DFT results

| crystal | space group | case | observed | theory | remark | result |
|---|---|---|---|---|---|---|
| WSiC2 | P3m1 | - | - | PBEsol | without LO-TO splitting | highest phonon wavenumber at q = 0 (without LO–TO splitting) 783 cm-1 |
| Mg6CuSb | Amm2 | In substituting for Mg (next to 10 Mg and 2 Sb), 2.08% In | - | LDA | - | N(E) within ~0.4 eV of EF 0.367 states/eV per atom |
| TiO2(B) | C2/m | (001) surface, 12.5-Å-thick slab | TiO2 (rutile, P42/mnm): mean surface energy = 2.2 J/m² (calorimetry) | PBEsol | - | E_surf 0.56 J/m² |
| La2Ni2In | P4/mbm | (100) surface, 7.5 Å film | - | vdW-DF | - | work function Φ 1.99 eV |
| Sr5Al9 intermetallic | R-3m | Va_Sr^0 center (18-fold site), 28-atom supercell | - | PBE | - | mean outward relaxation of the nearest neighbours around the defect 0.027 Å; largest displacement of a host atom 0.187 Å |
| AuGaGeTe4 | I-4 | neutral Ge vacancy, 35-atom cell | - | LDA | - | theoretical E_LUMO − E_HOMO 0.000 eV |
| ordered RuGe0.25Si0.75 | R3 | Ge_Si^0 center, 32-atom supercell | - | r2SCAN | - | mean outward relaxation of the nearest neighbours around the defect 0.021 Å; largest displacement of a host atom 0.056 Å |
| double perovskite Cs2AgInBr6 | Fm-3m | - | - | MACE-MPA-0 (machine-learned potential) | doubtful: the cell is unstable against strain in DFT | polycrystalline longitudinal sound velocity 2.709 km/s; vt (polycrystal) 1.410 km/s; Debye temperature derived from elastic moduli 142.9 K |
| chromatite (CaCrO4) | - | Va_Ca^0 center, 36-atom supercell | - | r2SCAN+rVV10 | doubtful: the moment doesn't fit the electron count, so bands are partly filled on this k-mesh | net spin magnetic moment per cell 1.238 Bohr magnetons; largest on-site spin moment 0.121 Bohr magnetons |
| zinc-blende SnC(110) | - | hydrogen-terminated film, 7.2 Å thick | - | PBE | - | excess energy per unit surface area vs. the bulk and free H2 molecules -0.240 J/m² |
| indium scandium nitride (InSc2N3) | Immm | (010) surface, 9.1-Å-thick slab | - | PET-MAD-S 1.6+D3(BJ) (machine-learned potential) | - | E_surf 1.51 J/m² |
| Na2TaNbO6 | R3 | - | - | PBEsol | - | V/N 11.9 Å^3/atom |
| TaNbCN | P63mc | neutral Nb vacancy, under -0.8% of biaxial strain in the (0001) plane, 32-atom cell | - | PBEsol | - | mean outward relaxation of the nearest neighbours around the defect 0.018 Å; largest displacement of a host atom 0.195 Å |
| WSSe | R3m | - | WSSe (alloy, P63/mmc): optical gap = 1.77 eV (1 layer, micro-photoluminescence peak) | HSE06 | - | theoretical minimum direct band gap 2.282 eV |
| Ge3N4 | - | (0001)-cut slab, film thickness ~8 Å | - | LDA | - | CBM depth below vacuum 5.58 eV |
| scandium aluminum oxide (ScAlO3) | R3c | (11-20) surface, 10.1-Å-thick slab | - | PBEsol | - | theoretical minimum direct band gap 3.869 eV |
| TiIrO4 | Cmmm | (010) surface, 6.5 Å film | - | PBE | - | N(E) within ~0.2 eV of EF 0.606 states/eV per atom |
| Mo3Se2S4 | P1 | 2D form, 2-layer stack | - | LDA | doubtful | CBM depth below vacuum 4.33 eV |
| Si2CN4(100) | Aea2 | 5.5-Å-thick slab | - | optB88-vdW | - | CBM depth below vacuum 3.03 eV |
| LiMg7 intermetallic | P-6m2 | - | - | PBE+D3(BJ) | - | N(E) within ~0.2 eV of EF 0.316 states/eV per atom |
| CsSbF6(11-20) | R-3 | 11.3-Å-thick slab | - | r2SCAN | - | CBM depth below vacuum 3.76 eV |
| In2AlGaO6 | R3 | - | - | MACE-MPA-0 (machine-learned potential) | - | formation energy -2.11 eV atom⁻¹ |
| hafnium titanium nitride (HfTi2N3) | P-3m1 | - | - | WC | doubtful: the k-mesh, or the interpolation on it, may be too coarse | N(E) within ~0.4 eV of EF 0.378 states/eV per atom |
| PdNb2O3S3 | Cm | - | - | r2SCAN | - | theoretical band-gap energy 0.00 eV |